{"formula": "SnSi4Ge5", "sg": "No. 82", "case": "+2% [100] uniaxial strain", "xc": "GFN1-xTB (tight binding)", "theoretical band gap [eV]": 0.33}
{"formula": "Nb5C2N3", "sg": "No. 166", "case": "under biaxial strain of -1.2% in the (0001) plane", "xc": "rSCAN", "theoretical band gap [eV]": 0.00}
{"formula": "trigonal tellurium", "sg": "No. 152", "case": "under biaxial strain of +0.5% in the (0001) plane", "xc": "GW (G0W0 from PBEsol)", "theoretical band gap [eV]": 0.48, "experiment": "unstrained Te (hexagonal, P3121): band gap 0.33 eV"}
{"formula": "paraelectric antimony sulfoiodide", "xc": "HSE06@PBE", "theoretical band gap [eV]": 2.30, "experiment": "band gap 1.89 eV (paraelectric orthorhombic Pnma, single crystal, 300 K, optical absorption spectroscopy)"}
{"formula": "Al3Cu3Ni2", "sg": "No. 99", "case": "P = 15 GPa", "xc": "BLYP", "theoretical band gap [eV]": 0.00}
{"formula": "PtFeGe2", "sg": "No. 4", "xc": "HSE03", "remark": "doubtful: the step to a band edge, which was taken from another method's bands, may not hold here", "theoretical band gap [eV]": 0.00}
{"formula": "ZnCdMg2O4", "sg": "No. 156", "case": "P = 1.5 GPa", "xc": "DFT-r2SCAN", "theoretical band gap [eV]": 1.50}
{"formula": "ZnMg2O3", "sg": "No. 164", "case": "under biaxial strain of +1% in the (0001) plane", "xc": "DFT (LDA)", "theoretical band gap [eV]": 3.29}